Calculated properties

According to DFT-LDA, ordered Na0.5Li0.5Se in P-6m2, no. 187 has an enthalpy of formation of -0.84 eV/atom. According to HISS, BiLa3Se3 in C2/m, no. 12 has a theoretical band gap of 1.44 eV. At the HSE06 hybrid DFT level, IrLaSiO in P4/nmm, no. 129 shows a V/N of 16.4 Å3/atom. According to r2SCAN meta-GGA, palmierite-type Nb2Ba3O8 (-0.8% biaxial strain in the (0001) plane) (remark: without LO-TO splitting) has a maximum zone-center phonon frequency (no LO-TO splitting) of 857 cm^-1. According to r2SCANh, GdSiO in C2/m, no. 12 (+2% uniaxial strain along [11-20]) has a net magnetic moment μ of 0.00 μB/atom. At the r2SCAN meta-GGA level, AgRu2 in P-6m2, no. 187 shows an enthalpy of formation of 0.32 eV/atom. At the HISS+SOC level, PbSe in P2_1/m, no. 11 (at 1.5 GPa) shows a theoretical band gap of 0.74 eV. In experiments on PbSe (Fm-3m) at ambient pressure, the band gap is 0.26 eV (295 K, optical absorption edge). At the r2SCAN meta-GGA level, ordered CsYS1.5Te0.5 in P3m1, no. 156 (-4.5% biaxial strain in the (0001) plane, other dimensions held) shows a mean nearest-neighbour distance of 2.932 Å, a smallest first-neighbour distance of yttrium of 2.725 Å and a d_max from Y to its first coordination shell of 2.996 Å. According to r2SCAN+D3(BJ), GaTe in Fmm2, no. 42 has a V/N of 30.7 Å3/atom. Experimentally, GaTe (C2/m) has a volume of 29.94 Å³/atom (diffraction). At the r2SCAN meta-GGA level, Hg5S4Te in I-4m2 shows an enthalpy of formation of -0.20 eV/atom. According to PET-OMAD-S (machine-learned potential), Ru2HfGe in P4/mmm, no. 123 (remark: without LO-TO splitting) has a maximum zone-center phonon frequency (no LO-TO splitting) of 239 cm^-1. According to r2SCAN meta-GGA, Al3AsSb2 in I-4m2, no. 119 (-3% uniaxial strain along [001]) has an a-axis length of 4.299 Å, a unit cell dimension c of 17.48 Å, a volumetric mass density of 4.106 g/cc, a mean nearest-neighbour distance of 2.577 Å, a smallest first-neighbour distance of antimony of 2.640 Å and a d_max from Sb to its first coordination shell of 2.642 Å.